Computed values

Formula & Symmetry & Case & Method & Result & experiment \\
\hline
indium oxide bromide (InOBr) & Pmmn, no. 59 & - & HSE06@PBE & calculated band gap 3.1 eV & - \\
CrZr2N3 & P-6m2, no. 187 & external pressure of 4 GPa & DFT (LDA) & density of states within about 0.2 eV of the Fermi energy 0.467 states/eV per atom & - \\
ZrBaSb6 & C2/m, no. 12 & +1.2% equibiaxial strain in (001) & DFT-PBE & calculated band gap 0.0 eV & - \\
Mg2SiO4 & Fd-3m & -0.8% uniaxial strain along [110] & rigid-ion Morse (force field) & V/N 10 Å3/atom & unstrained Mg2SiO4 (Fd-3m): volume 9.36 Å³/atom (diffraction) \\
InScN2 & P4/mmm, no. 123 & [001] axis strained uniaxially by +3% & DFT-PBEsol & calculated band gap 0.4 eV & - \\
Ti2NbVN4 & Pmmm & -3% biaxial strain in the (001) plane, other dimensions held & PET-OMAD-S (machine-learned potential) & energy difference ΔE with respect to the unstrained lattice 38.62 meV per atom; mean in-plane normal stress in the tension-positive convention -23.20 GPa & - \\
AlIn2ScO6 & R3, no. 146 & R3-type order, 58% pairs of dissimilar atoms & DFT-PBEsol & unit-cell edge length a 5.291 Å; unit cell dimension c 14.01 Å; crystal density 5.834 g/cc; average nearest-neighbour interatomic distance 1.992 Å & - \\
face-centered cubic nickel & - & - & DFT (LDA) & total magnetic moment per atom 0.6 μB per atom & saturation moment per atom 0.62 μB (ground state) \\